DFT results

According to SevenNet-l3i5 (machine-learned potential), NbRh (space group P4/mmm) (-0.8% biaxial strain in the (100) plane) has a total energy per atom referenced to zero strain of 1.283 meV atom⁻¹ and a mean in-plane stress σ∥ (positive = tensile) of -1.546 GPa. At the PET-OMat-S (machine-learned potential) level, InMnGaF6 (space group P312) (+3% biaxial strain in the (0001) plane) shows an average volume per atom of 17.7 Å3/atom. According to HSE06, Rh2CuAl3 (space group P4/mmm) has an electronic density of states near the Fermi level (within about 0.4 eV) of 0.186 states/eV per atom. According to r2SCAN+rVV10+SOC, m-lanthanum niobate (+0.8% axial strain in the [001] direction) has a calculated band gap of 4.37 eV. As measured, unstrained LaNbO4 (monoclinic fergusonite, C2/c) has a band gap of 4.35 eV (powder, UV-vis diffuse reflectance). At the PBEsol level, MgCdPt2In2 (space group P-4m2) (biaxial ε∥ = -2%, (001) plane) shows a min. optical phonon freq. at Γ (imag. as negative) of 76.06 cm⁻¹. At the PBEsol level, KSrRhH6 (space group F-43m) (under biaxial strain of +3% in the (110) plane, other dimensions fixed) (remark: without LO-TO splitting) shows a highest optical phonon frequency at Γ of 1870 cm⁻¹. At the PBEsol level, Li3MoO3F3 (space group R3) (biaxial ε∥ = -2%, (0001) plane) shows a total (electronic + ionic) dielectric constant of 9.6. According to BEEF-vdW, Ti2BiAs3 (space group Fmm2) has an electronic density of states near the Fermi level (within about 0.4 eV) of 0.377 states/eV per atom.